- ordered Cd0.6Mg0.4Te (R3m), under biaxial strain of +2.4% in the (0001) plane: PBEsol calculated band gap 0.93 eV [experiment: Cd0.6Mg0.4Te (alloy, F-43m): band gap 2.35 eV (film, 5 K)]
- MgRuGa (Amm2): PBEsol calculated band gap 0.00 eV
- SrAg2SeTe (P3m1), under biaxial strain of +1.5% in the (10-10) plane: r2SCAN-L calculated band gap 0.63 eV
- β-quartz silica, -1.2% [0001] uniaxial strain: evGW@r2SCAN calculated band gap 9.77 eV [experiment: unstrained SiO2 (phase not stated): band gap 9.0 eV (300 K)]
- Ge2H7N3O2 (P-1): HSE06+D3(BJ) calculated band gap 4.87 eV
- HgAsP (R3m): HSE06 (remark: doubtful) calculated band gap 0.39 eV
- WV2S2Se4 (Cm), with the lattice vectors of WMo2S2Se4: r2SCAN+D3(BJ) calculated band gap 0.00 eV
- Mg3NbAu4 (P4/mmm), under biaxial strain of +1% in the (001) plane: HISS+SOC calculated band gap 0.00 eV